DFT results

Calculations on Al3Pt2 (#164) with r2SCAN yield an average volume per atom of 15.9 A^3/atom.

Calculations on LaCuK2Cl6 (#225) (external pressure of 6 GPa) with PBEsol yield an average volume per atom of 24.5 A^3/atom.

Calculations on α-GaLiO2 (#166) with LDA yield an a-axis lattice constant of 2.877 Å, a cell parameter along the c axis of 14.15 Å, a crystallographic density Dx of 5.338 g cm⁻³, a ⟨dNN⟩ of 2.008 Å and a shortest interatomic distance involving Ga of 1.977 Å. Experiment gives it a = 2.911, c = 14.466 Å (powder). Experiment gives GaLiO2 (orthorhombic, class 2mm, Pna21) a density of 4.19 g/cm³.

Calculations on Al3PAs2 (#156) with PBE yield an elastic stiffness constant C13 of 35.73 GPa, an elastic stiffness constant C33 of 144.5 GPa, an elastic stiffness constant C44 of 37.28 GPa, a Poisson's ratio (Hill) of 0.255, a hardness (Vickers, empirical estimate) of 6.372 GPa and an aggregate compressional wave velocity VP of 6.327 km/s.

With PBE, we obtain for MnTiPb2O6 (#123) an average volume per atom of 12.1 A^3/atom.

Calculations on TaWO4 (P-6m2) (+1.5% biaxial strain in the (0001) plane) with optB86b-vdW yield a theoretical band gap of 0.00 eV.

Calculations on ordered Mg0.75Zn0.25O (#123) with rigid-ion Morse (force field) yield an arithmetic mean of the Voigt and Reuss shear moduli of 103.5 GPa, a VRH-averaged elastic modulus E of 258.8 GPa and a ΔE relative to Cmmm of 0.55 meV per atom.

Calculations on InPd4Ge (#187) with PET-MAD-S 1.6 (machine-learned potential) yield a formation energy of -0.44 eV/atom.

Calculations on Bi3Sb5 (#160) with SevenNet-l3i5 (machine-learned potential) yield an arithmetic mean of the Voigt and Reuss shear moduli of 13.04 GPa, a VRH-averaged elastic modulus E of 35.20 GPa, an elastic stiffness constant C11 of 63.37 GPa, an elastic stiffness constant C12 of 29.66 GPa, an elastic stiffness constant C13 of 32.10 GPa and an elastic stiffness constant C33 of 43.46 GPa.

Calculations on ordered Ge1.5Si1.5N4 (#5) with LDA yield a theoretical band gap of 2.60 eV.

With MACE-MPA-0 (machine-learned potential), we obtain for TiZrHfGeO8 (#82) an average volume per atom of 10.9 A^3/atom.

Calculations on a sheet of MnI2 with PBE yield a magnetization M of 0.00 Bohr magnetons per atom.